CaFeH3 in Pm-3m, No. 221 by r2SCAN meta-GGA => ΔE_f -0.4 eV per atom
InGa3Se3S in P3m1 by PBE+D3(BJ) => ΔE_f -0.6 eV per atom
alpha-AlAsO4 by DFT (PBE) => electron effective mass m* 0.53 mₑ
Ba2SrTi3O9 in Cmmm, No. 65, uniaxial [100] strain of +2.4% by DFT (PBE) => ΔE vs. the undeformed cell 5.819 meV/atom, σ (uniaxial, tension positive) 6.195 GPa
Co9S8 in Fm-3m, -2% uniaxial strain along [001] by PET-OMat-S (machine-learned potential) => average volume per atom 14 Å³/atom; vs expt.: unstrained Co9S8 (Fm-3m): volume = 14.39 Å³/atom (diffraction)
Cs2TlInBr6 in Fm-3m, No. 225, under 1.5 GPa pressure by HSE06+D3(BJ) => calculated band gap 1.9 eV
Ca2ScFe3O8 in P4/mmm by PBE+U => total magnetic moment per atom 0.0 Bohr magnetons per atom
SnSi6C7 in R3m, No. 160 by MACE-MPA-0 (machine-learned potential) => average volume per atom 11 Å³/atom
TiRu3Al6 in Amm2, No. 38, (010) plane strained biaxially by -1% by DFT (PBE) => density of states within about 0.2 eV of the Fermi energy 0.419 states/eV per atom
SiO2 in P3121 by HSEsol => calculated direct band gap 8.051 eV; vs expt.: SiO2 (P42/mnm): optical gap = 8.75 eV (single crystal, 290 K, optical absorption threshold)
AgCuAl2 in R3m, No. 160 by EAM (force field) (remark: doubtful: it relaxed to a cell whose proportions differ from the given one's by over 8%; without LO-TO splitting) => highest Γ-point phonon frequency 287 1/cm
PtSe2, sheet by HSE06 hybrid DFT => CBM depth below vacuum 4.3 eV